Task: estimate the HSE12s result for trigonal CuPd2In3 [P-3m1].
Answer: volume 17.3 Å³/atom

Q: What does LDA give for cubic TiRu2Ge [Fm-3m]?
A: The volume is 13.3 Å³/atom.

Task: estimate the r2SCAN+rVV10+SOC result for trigonal Ce2N2Se [P-3m1].
Answer: volume 18.5 Å³/atom

Task: estimate the MS0 result for trigonal CaZnBiH [P3m1].
Answer: volume 20.7 Å³/atom

Q: What does r2SCAN+rVV10 give for 1T-hafnium diselenide?
A: The volume is 25.2 Å³/atom.

Task: estimate the PET-MAD-S 1.6 (machine-learned potential) result for monoclinic Cs3In2I5 [C2/m].
Answer: volume 50.9 Å³/atom

Q: What does r²SCAN give for triclinic ordered LiTa0.5Nb0.5O3 [P1]?
A: The volume is 12.3 Å³/atom.

Q: What does PET-OMAD-S (machine-learned potential) give for Zr2N2S [P-3m1]?
A: The volume is 14.2 Å³/atom.
In experiments on Zr2N2S (P-3m1), the volume is 14.43 Å³/atom (diffraction).

Task: estimate the PBEsol result for tetragonal V2Mn3Al [P4/mmm].
Answer: volume 11.7 Å³/atom

Task: estimate the LDA result for rhombohedral ordered Cd0.2Zn0.8Te [R3m].
Answer: volume 28.5 Å³/atom

Task: estimate the PET-MAD-S 1.6 (machine-learned potential) result for monoclinic KTl2InF4 [Pm].
Answer: volume 20.9 Å³/atom

Q: What does PBEsol0 give for trigonal K6O2S [P-31m] (at p = 1.5 GPa)?
A: The volume is 27.6 Å³/atom.